Calculated properties

* Pd12Nb3Ti (P-3m1): PBEsol lowest q = 0 optical phonon frequency ν_opt (minus sign if imaginary) 65.13 cm⁻¹
* Hf3S5Se (Cm), under +2.25% shear between [010] and [100]: LDA computed VBM–CBM gap 0.75 eV [lab value: unstrained Hf3S5Se (alloy, P-3m1): band gap 1.73 eV (300 K, optical absorption edge)]
* InAl3As2Bi2 (P3m1): rMS-RPBEl V/N 29.2 A^3/atom
* Ga3Co2Mg2 (C2/m): SevenNet-l3i5 (machine-learned potential) formation enthalpy -0.24 eV per atom
* Sn2MoS2Se4 (P3m1): rev-vdW-DF2 reflectivity at 589 nm 36.36 %, real refractive index (589 nm) 3.654, extinction coefficient at 589 nm 1.144, real refractive index (193 nm) 1.662, extinction coefficient at 193 nm 2.410
* Bi2Sn2Ca (R-3m), -1% equibiaxial strain in (10-10): PET-OMAD-S (machine-learned potential) V/N 31.2 A^3/atom
* GaCoRuNb (F-43m): LDA average DOS within approximately ±0.2 eV of the Fermi level 0.836 states/eV per atom, ⟨v_F⟩ 2.255 10⁵ m/s, degree of spin polarisation around E_F 28.48 %, largest single-site spin moment (m_max) 0.563 Bohr magnetons
* InAlCl6 (C2), +1.5% uniaxial strain along [100]: r2SCAN+D3(BJ) computed smallest valence-to-conduction band gap at the same k-point 4.473 eV
* RhIr2Fe (I-4m2): r2SCAN average DOS within approximately ±0.2 eV of the Fermi level 0.704 states/eV per atom, ⟨v_F⟩ 3.998 10⁵ m/s, degree of spin polarisation around E_F 6.51 %, largest single-site spin moment (m_max) 3.260 Bohr magnetons
* cesium lead bromide (R-3c): GW (G₀W₀@PBE) computed VBM–CBM gap 3.14 eV
* kappa-phase FeMo4Zr9: PBE formation enthalpy -0.09 eV per atom
* GeSb3 (R-3m): PBEsol average DOS within approximately ±0.2 eV of the Fermi level 0.437 states/eV per atom
* Pt3Ni3Zn2 (Pmmm): LDA computed VBM–CBM gap 0.00 eV
* Ti4VNbSi2C8 (Pm): r2SCAN+rVV10 (remark: doubtful: it includes the strain energy of another functional's geometry) formation enthalpy -0.19 eV per atom
* NiPtCo6 (Pmm2): PBEsol formation enthalpy -0.01 eV per atom
* CrTa2HfC3 (R3m): PBEsol V/N 11.6 A^3/atom
* InAl2B2BiSb4 (Imm2): PBEsol average DOS within approximately ±0.2 eV of the Fermi level 0.129 states/eV per atom
* Zn5Au (Cmmm): LAK average DOS within approximately ±0.2 eV of the Fermi level 0.235 states/eV per atom
* ordered Mg0.5Hg0.25Zn0.25Se (R3m): r2SCAN harmonic average of the effective mass of holes over crystal directions 0.324 mₑ
* Mo5Nb2 (C2/m): r2SCAN Θ_D (elastic) 432.9 K
* Al2CuInO4 (P-6m2): r2SCAN lowest q = 0 optical phonon frequency ν_opt (minus sign if imaginary) 60.28 cm⁻¹
* C28H16N2 (C2/c), under +3.6% shear between [010] and [001]: r2SCAN+D3(BJ) (remark: doubtful) harmonic average of the effective mass of holes over crystal directions 4.813 mₑ
* HgPtF6 (R-3): PBEsol formation enthalpy -1.39 eV per atom
* lithium molybdate (Fd-3m): HSE06 computed VBM–CBM gap 5.62 eV
* Pt3Ge (P63/mmc): PBEsol computed VBM–CBM gap 0.00 eV
* Ti4CrAlN2 (P-6m2): r2SCAN (remark: doubtful) V/N 13.0 A^3/atom
* InGeBi (Pnma), on the lattice of InSnBi: PBEsol average DOS within approximately ±0.4 eV of the Fermi level 0.491 states/eV per atom
* K2CN2 (I4/mmm): PBEsol+D3 formation enthalpy -0.64 eV per atom
* FeMoV (P4/nmm): PBEsol+DMFT long-time d-shell moment in the paramagnet (maximum over sites) 1.180 Bohr magnetons, largest instantaneous d-shell magnetic moment 2.057 Bohr magnetons, quasiparticle mass renormalization 2.691
* AlAgTi (P63/mmc): optB88-vdW (remark: without LO-TO splitting) ω_max(Γ) 295 cm⁻¹
* ordered Si0.4Ge0.6 (R3m): r2SCAN volumetric mass density 4.214 g/cm^3, mean distance to the closest neighbouring atom 2.397 angstrom, lattice parameter a 3.939 angstrom, c-axis lattice parameter 48.22 angstrom, Si-site bond length averaged over the 4 nearest neighbours 2.400 angstrom
* L21 AlCo2Nb, at 2 GPa: GAM magnetic moment 0.50 Bohr magnetons per atom [lab value: AlCo2Nb (Fm-3m) at ambient pressure: saturation moment per atom 0.338 μB (at 4.2 or 5 K)]